We ran PBEsol on monoclinic BiS2 (C2/m) ([100] axis strained uniaxially by +1.6%) and found that its cell volume per atom is 23.3 Å³/atom.
We ran rigid-ion Morse (force field) on theta-Al2O3 (+2% equibiaxial strain in (001)) and found that its cell volume per atom is 9.2 Å³/atom. In the lab, unstrained Al2O3 (C2/m) shows a volume of 9.37 Å³/atom (diffraction).
When D022 TaNi3 (I4/mmm) is calculated with TPSS, the cell volume per atom is 12.1 Å³/atom. When TaNi3 (I4/mmm) is measured, the volume is 12.26 Å³/atom (diffraction).
When rhombohedral Nb2Ru3Ta3 (R-3m) is calculated with BLYP, the cell volume per atom is 17.7 Å³/atom.
We ran PBEsol on hexagonal ScY (P-6m2) (-1.2% equibiaxial strain in (0001)) and found that its cell volume per atom is 26.9 Å³/atom.
When monoclinic Ge2HfSi2Ti (C2) (-1.2% equibiaxial strain in (001)) is calculated with MACE-MPA-0 (machine-learned potential), the cell volume per atom is 15.7 Å³/atom.
We ran PBEsol on monoclinic Si4Ti3W (Pm) ([100] axis strained uniaxially by -0.5%) and found that its cell volume per atom is 14.2 Å³/atom.
We ran PBE on tetragonal O2Ti (P42/nmc) and found that its cell volume per atom is 10.2 Å³/atom. Measurements on O2Ti (P42/mnm) find a volume of 10.39 Å³/atom (diffraction).
When trigonal Al10MoW (P312) ([1-100] axis strained uniaxially by +1%) is calculated with PET-MAD-S 1.6 (machine-learned potential), the cell volume per atom is 15.1 Å³/atom.
We ran PET-OMAD-S+D3(BJ) (machine-learned potential) on hexagonal MoS4W (P-6m2) (external pressure of 1.5 GPa) and found that its cell volume per atom is 16.1 Å³/atom.
When rhombohedral Lu2O6ScY (R3) (+1% equibiaxial strain in (11-20)) is calculated with PET-OMat-S (machine-learned potential), the cell volume per atom is 14.4 Å³/atom.
We ran PET-OMAD-S (machine-learned potential) on SnSi7C8 (R3m) and found that its cell volume per atom is 11.0 Å³/atom.
When MgP2O6 (P42/mnm) is calculated with MACE-MPA-0 (machine-learned potential), the cell volume per atom is 8.2 Å³/atom.
We ran PBEsol on 14H-CSi (-1.5% equibiaxial strain in (10-10)) and found that its cell volume per atom is 10.1 Å³/atom. Experiment gives unstrained CSi (P3m1) a volume of 10.35 Å³/atom (diffraction).
When trigonal CdMgSSe (P3m1) is calculated with PBE, the cell volume per atom is 26.3 Å³/atom.
When tetragonal Ba2O6TaZr (P4/mmm) (external pressure of 5 GPa) is calculated with r2SCAN, the cell volume per atom is 13.9 Å³/atom.
We ran SevenNet-0 (machine-learned potential) on trigonal C5GeSn6 (P3m1) and found that its cell volume per atom is 18.1 Å³/atom.
When α-FeO4S ([100] axis strained uniaxially by -2.4%) is calculated with PBE, the cell volume per atom is 12.1 Å³/atom. Experimentally, unstrained FeO4S (Pnma) has a volume of 11.81 Å³/atom (293 K, diffraction).
We ran GFN1-xTB (tight binding) on hexagonal BP (P63/mmc) and found that its cell volume per atom is 15.7 Å³/atom. Experiment gives BP (F-43m) a volume of 11.68 Å³/atom (diffraction).
When rhombohedral MoN2Ti (R-3m) (external pressure of 6 GPa) is calculated with PBE, the cell volume per atom is 9.7 Å³/atom.
We ran PBEsol on ScInAl2O6 (P-3m1) (-2% uniaxial strain along [11-20]) and found that its cell volume per atom is 10.6 Å³/atom.
When trigonal Re2S3Te (P3m1) is calculated with PBE+D3(BJ), the cell volume per atom is 18.6 Å³/atom.
We ran CHGNet 0.3.0 (machine-learned potential) on tetragonal AlAsO4 (I-4) and found that its cell volume per atom is 17.0 Å³/atom. In the lab, AlAsO4 (P3121) shows a volume of 13.61 Å³/atom (173 K, diffraction).
When monoclinic GeLi5P3 (C2/c) is calculated with PET-OMat-S (machine-learned potential), the cell volume per atom is 16.7 Å³/atom.
When wurtzite OZn (P63mc) ([11-20] axis strained uniaxially by +0.75%) is calculated with PBEsol, the cell volume per atom is 11.8 Å³/atom. In the lab, unstrained OZn (P63mc) shows a volume of 11.90 Å³/atom (293 K, diffraction).
When RuS2 (Pnnm) is calculated with PBEsol, the cell volume per atom is 15.0 Å³/atom. As measured, RuS2 (Pa-3) has a volume of 14.72 Å³/atom (diffraction).
When WAg (Cmmm) is calculated with SCAN, the cell volume per atom is 16.1 Å³/atom.
When trigonal Mo5N8W3 (P3m1) is calculated with PET-OMat-S (machine-learned potential), the cell volume per atom is 10.2 Å³/atom.
When monoclinic Li5S5Ta (C2/m) is calculated with PBE, the cell volume per atom is 18.3 Å³/atom.
We ran CHGNet 0.3.0 (machine-learned potential) on trigonal Br6MgPbSn (P312) (external pressure of 6 GPa) (remark: doubtful: it relaxed to a cell whose proportions differ from the given one's by over 8%) and found that its cell volume per atom is 27.6 Å³/atom.
We ran r2SCAN on M'-type GdO4Ta and found that its cell volume per atom is 12.6 Å³/atom. As measured, GdO4Ta (P2/c) has a volume of 12.61 Å³/atom (diffraction).
When monoclinic GeHfO4 (P21/c) is calculated with MACE-MPA-0 (machine-learned potential), the cell volume per atom is 11.1 Å³/atom. When GeHfO4 (I41/a) is measured, the volume is 10.34 Å³/atom (diffraction).